First-principles data

Compound  Symmetry  System  Method  Theoretical band gap [eV]  lab value
orthorhombic Cu₃Al  Pmmm  cell parameters taken from NiCu₃  RPBE  0.0  -
CsO3Br  R3m  -  WC  3.4  -
cubic AlCo  P2₁3  cell parameters taken from PtAl  DFT (PBEsol)  0.0  unstrained AlCo (Pm-3m): band gap = 0 eV (metallic, no gap)
cubic CaF₂  Fm3̄m  biaxial ε∥ = +1%, (111) plane  HSE06@PBE  9.4  unstrained CaF2 (Fm-3m): band gap = 11.92 eV
hexagonal WZrGe₂  P6̄m2  -  optB88-vdW  0.0  -
trigonal La₂O₂Se  P3̄m1  -  HSE06@PBE  3.5  -
anatase (TiO₂)  -  P = 2.5 GPa  DFT (r2SCAN)  2.5  TiO2 (anatase, I41/amd) at ambient pressure: band gap = 3.23 eV
cubic C  Fd3̄m  P = 15 GPa  GW (G₀W₀@PBE)  5.6  C (diamond, Fd-3m) at ambient pressure: band gap = 5.4 eV (0 K)
zinc-blende AlAs  F4̄3m  biaxial ε∥ = +0.8%, (111) plane  GW (G₀W₀@PBE)  2.0  unstrained AlAs (zinc blende, F-43m): band gap = 2.1 eV (photoresponse of surface barrier contact)
rhombohedral YRbS₂  R3̄m  -  HSE06@PBE  3.3  YRbS2 (R-3m): optical gap = 4.04 eV (at room temperature, from photoluminescence excitation spectra, on an Eu-doped single crystal)
NiAs-type NiSb  -  -  HSEsol  0.0  -
KNO3  R3m  at 4 GPa  GW (G₀W₀@PBE)  6.9  -
rhombohedral AlTi₂B₆  R3̄m  -  DFT (r2SCAN)  0.0  -
cubic BAs  -  P = 16 GPa  DFT (PBE)  1.1  BAs (cubic (zinc blende), F-43m) at ambient pressure: band gap = 1.82 eV (single crystal, 300 K, UV-visible absorption)
trigonal TiSiC₂  P3m1  -  B3LYP  2.1  -
tetragonal B₃N₂P  I4̄m2  biaxial ε∥ = +2%, (100) plane  optB88-vdW  1.3  -
tetragonal B₂NAs  P4̄m2  -  B3LYP  1.6  -
rhombohedral NaNCO  R3m  P = 2 GPa  HSE06@PBE  6.0  -
rhombohedral LiO₃Br  R3m  -  hybrid DFT (HSE06)  5.5  -
rhombohedral CsO₃Cl  R3m  -  PBE+D3(BJ)  5.3  -
half-Heusler HfNiSn  F-43m  +3.6% biaxial strain in the (001) plane  hybrid DFT (HSE06)  0.2  HfNiSn (F-43m): band gap = 0.49 eV (roughly, above 200 K, from the activation of conduction, on a single crystal)
rock-salt CaTe  Fm3̄m  -  HSE06@PBE  2.3  optical gap = 4.1 eV
tetragonal AlTiN  I4̄m2  -  r2SCAN+SOC  0.0  -
tetragonal Zn₂SeTe  P4̄m2  -  r2SCAN+D4  1.5  ZnSe0.5Te0.5 (alloy, F-43m): band gap = 2.12 eV